Computed values

According to GGA-PBEsol, MgCdSe2 (Amm2) (+1% biaxial strain in the (100) plane) has a computed band gap of 1.4 eV. At the MACE-MPA-0 (machine-learned potential) level, CeNiMg3Al (Cmcm) shows a volume of 21 Å³ per atom. At the MACE-MPA-0 (machine-learned potential) level, Cu3AuS2 (R32) shows a bulk modulus of 32 GPa. According to r²SCAN, Ba2ScAuS6 (Fm-3m) has a density of states within about 0.2 eV of the Fermi level of 0.536 states/eV per atom. At the PET-OMat-S (machine-learned potential) level, Mn4FePtNi4 (P4mm) (under biaxial strain of -0.8% in the (001) plane) (remark: doubtful: it relaxed to a cell whose proportions differ from the given one's by over 8%) shows a volume of 13 Å³ per atom. According to r²SCAN, NbNi7 (P-6m2) has a volume of 11 Å³ per atom. According to r²SCAN, Ag6BiSbS4Se4 (P1) has a volume of 26 Å³ per atom. According to PET-OMat-S (machine-learned potential), lithium (Li) (I4/mmm) (remark: doubtful) has a volume of 20 Å³ per atom. Measurements on Li (Im-3m) find a volume of 21.61 Å³/atom (293 K, diffraction). According to r²SCAN, InGa2TiP4 (P-42m) has a volume of 22 Å³ per atom. At the PET-OMat-S (machine-learned potential) level, V2TaC2 (C2/c) shows a formation energy of -0.5 eV per atom. At the optB88-vdW level, ordered In0.4Al0.6As0.2Sb0.8 (R3m) shows a formation energy of -0.2 eV per atom. According to WC, MnFe5Pt2 (I4/mmm) (keeping the MnFe5Co2 lattice) has a density of states within about 0.2 eV of the Fermi level of 1.393 states/eV per atom, a spin polarisation near the Fermi level of -16.19 % and a largest spin moment on one atom of 2.215 μB.